Within HSE06, LiTiPtGa (space group F-43m) is found to have a calculated electronic band gap of 1.76 eV.
Within DSH, Na$_{4}$SeO$_{5}$ (space group I4) (with the lattice vectors of Na$_{4}$TeO$_{5}$) is found to have a calculated electronic band gap of 5.94 eV.
Within PBEsol, Zr2Ti2Mo3N7 (space group R3m) is found to have a calculated electronic band gap of 0.00 eV.
Measurements on unstrained TiB2 (phase not stated) find a band gap of 0 eV (a metal, no gap). Within HSE06, TiB$_{2}$ (space group P6/mmm) (with the lattice vectors of InB$_{2}$) is found to have a calculated electronic band gap of 0.00 eV.
Ca$_{2}$Ti$_{2}$SnO$_{8}$ (space group C2/m) was studied in PBEsol, where its calculated electronic band gap equals 3.05 eV.
Within GLLB-SC, Al2NbVO8 (space group Pmma) (+2.4% biaxial strain in the (001) plane) is found to have a calculated electronic band gap of 4.80 eV.
Within HSE06, MgSn$_{2}$Br$_{6}$ (space group C2/m) is found to have a calculated electronic band gap of 3.25 eV.
ordered ZrS$_{1.5}$Se$_{0.5}$ (space group Fmm2) (at p = 12 GPa) was studied in vdW-DF3-opt2, where its calculated electronic band gap equals 0.00 eV.
Within HSE06+D3(BJ), SbS2 (space group C2/m) (-3% biaxial strain in the (001) plane) is found to have a calculated electronic band gap of 1.81 eV.
Within rev-vdW-DF2, CH$_{2}$As$_{4}$ (space group P1) is found to have a calculated electronic band gap of 0.51 eV.
Ac$_{2}$SiI$_{2}$ (space group P-3m1) ((0001)-plane biaxial strain: +2%, cell clamped out of plane) was studied in r²SCANh, where its calculated electronic band gap equals 1.06 eV.
Ba$_{2}$Pd$_{2}$SeS$_{3}$ (space group Pm) was studied in HSE12, where its calculated electronic band gap equals 1.66 eV.
Within HSE06, RbCN5O2 (space group Cc) is found to have a calculated electronic band gap of 4.40 eV.
Within HSE06, BaYAgSe3 (space group Cmcm) (-2% biaxial strain in the (001) plane) is found to have a calculated electronic band gap of 2.07 eV.
CaPb2Te3 (space group C2/c) was studied in HSE06, where its calculated electronic band gap equals 1.74 eV.
Ag$_{4}$PbBi (space group F-43m) was studied in WC, where its calculated electronic band gap equals 0.00 eV.
Experimentally, HfSe2 (P-3m1) has a band gap of 1.22 eV (CdI2-type layered hexagonal, single crystal, 300 K, optical absorption). Within HSE06, 1T-HfSe$_{2}$ is found to have a calculated electronic band gap of 1.16 eV.
Within PBEsol, PdNi6Cu2In3 (space group P3m1) is found to have a calculated electronic band gap of 0.00 eV.
Within PBEsol+D3, C$_{6}$F$_{8}$O$_{4}$ (space group P-1) (at p = 3 GPa) is found to have a calculated electronic band gap of 2.73 eV.
In experiments on unstrained Ga2Se3 (β, Cc), the band gap is 2.04 eV (77 K, indirect, electroabsorption). beta-Ga$_{2}$Se$_{3}$ (uniaxial [001] strain of +1%) was studied in HSE06, where its calculated electronic band gap equals 2.11 eV.
Within HSE12, C$_{2}$H$_{6}$Zn (space group P2$_{1}$/c) (at p = 2 GPa) is found to have a calculated electronic band gap of 5.70 eV.
Within M05-2X, Al4Se4TeS (space group Pmm2) (+3% biaxial strain in the (100) plane) is found to have a calculated electronic band gap of 5.42 eV.
CuPtAl$_{12}$ (space group R-3) was studied in r²SCAN, where its calculated electronic band gap equals 0.00 eV.
Within LAK, ZrAuAl (space group Imma) is found to have a calculated electronic band gap of 0.00 eV.
RbCl3 (space group R-3m) was studied in DD-r²SCANH, where its calculated electronic band gap equals 6.17 eV.
Co$_{6}$Sn$_{5}$Al (space group Cmmm) was studied in HSE06, where its calculated electronic band gap equals 0.00 eV.
Within HISS, Ca$_{4}$SbBr$_{5}$ (space group C2/m) (uniaxial [010] strain of +3%) is found to have a calculated electronic band gap of 2.64 eV.
Within PBEsol, MoPt$_{3}$Si$_{2}$ (space group P4/mmm) is found to have a calculated electronic band gap of 0.00 eV.
SnHgPb2Te4 (space group P2/m) was studied in HSE06, where its calculated electronic band gap equals 0.00 eV.
Cu$_{6}$SnWSe$_{8}$ (space group F-43m) was studied in TPSSh, where its calculated electronic band gap equals 0.85 eV.
Within r²SCAN, Hg$_{3}$Cu$_{7}$ (space group C2/m) (uniaxial [001] strain of +3%) is found to have a calculated electronic band gap of 0.00 eV.
Within r²SCAN, Pt$_{7}$Ni$_{5}$ (space group Pmm2) ((010)-plane biaxial strain: +2%, cell clamped out of plane) is found to have a calculated electronic band gap of 0.00 eV.